{"formula": "hexagonal dinickel silicide", "xc": "GGA-PBE", "volume [Å³/atom]": 11.0, "observed": "volume 10.51 Å³/atom (diffraction)"}